Computed values

Formula	Symmetry	Case	Theory	Remark	Result	measured
FeNi₂O₃	P3̄m1, trigonal	-	GGA-PBEsol	not the ground state; doubtful	magnetic moment per atom 1.15 Bohr magnetons per atom	-
LaAgTa2O7	I-4m2	+2% uniaxial strain along [110]	GGA-PBE	-	elastic strain energy 2.760 meV per atom; σ_uniaxial (tensile > 0) 3.088 GPa	-
Li₂TiWO₆	R3, rhombohedral	uniaxially strained by -2.25% along [0001]	GGA-PBE	-	length of lattice vector a 5.139 angstrom; cell length c 13.40 angstrom; mass density 5.550 g/cm³; average nearest-neighbour interatomic distance 1.893 angstrom; shortest center-to-vertex distance in the Li coordination polyhedron 2.051 angstrom; longest Li bond length in the first coordination shell 2.279 angstrom	-
TaMo₃S₈	Imm2, orthorhombic	ε_biax = +4.5% in the (010) plane	rev-vdW-DF2	-	near-Fermi-level density of states (DOS, window half-width ≈ 0.4 eV) 0.277 states/eV per atom; elastic strain energy 54.42 meV per atom; mean in-plane stress σ∥ (positive = tensile) 10.18 GPa	-
VTe₂	Pa3̄, cubic	-	r²SCAN	-	mean atomic volume 26.1 Å^3/atom	VTe2 (C2/m): volume = 24.47 Å³/atom (diffraction)
Li₂AgBi	F4̄3m, cubic	-	r²SCAN	-	mean atomic volume 19.5 Å^3/atom	volume = 19.10 Å³/atom (diffraction)
FeCoPd	P3m1	-	EAM (force field)	-	bulk modulus B0 165 GPa	-
BaPbTi₂O₆	P4mm, tetragonal	-	GGA-PBE	without LO-TO splitting	highest Γ-point phonon frequency 737 cm^-1	-
MnCo₃	P4/mmm, tetragonal	ε_biax = -2% in the (001) plane	MACE-MPA-0 (machine-learned potential)	-	elastic strain energy 3.053 meV per atom; mean in-plane stress σ∥ (positive = tensile) -1.841 GPa	-
Bi₂SSeTe	R3m, rhombohedral	-	PET-MAD-S 1.6+D3(BJ) (machine-learned potential)	-	stiffness matrix element C44 21.94 GPa	-
PbSi₄C₃Ge₂	R3m, rhombohedral	under 6 GPa	r²SCAN+rVV10	-	change in cell volume -5.350 %	-
V₂O₅	I4/mmm, tetragonal	under 4 GPa	GGA-PBEsol	-	length of lattice vector a 4.915 angstrom; cell length c 8.575 angstrom; mass density 2.916 g/cm³; average nearest-neighbour interatomic distance 1.761 angstrom; shortest center-to-vertex distance in the V coordination polyhedron 1.727 angstrom; longest V bond length in the first coordination shell 1.787 angstrom	V2O5 (orthorhombic, Pmmn) at ambient pressure: density = 3.35 g/cm³
Cr₂SSe	P3m1, trigonal	lattice fixed to that of Mn₂SSe	HSE	-	magnetic moment per atom 2.00 Bohr magnetons per atom	-
Ca₃Zn₄As₄	Immm, orthorhombic	under 2.5 GPa	MACE-MPA-0 (machine-learned potential)	-	mean atomic volume 20.4 Å^3/atom	-
Ta₂O₅	Cm, monoclinic	shear strain of +1.5% between the [001] and [010] directions	GGA-PBEsol	-	theoretical smallest direct gap 3.245 eV	unstrained Ta2O5 (Amm2): band gap = 4.0 eV (powder, diffuse reflectance)
Rb₃KMn₂F₁₂	P4̄m2, tetragonal	-	PBE+U	-	length of lattice vector a 6.100 angstrom; cell length c 8.621 angstrom	-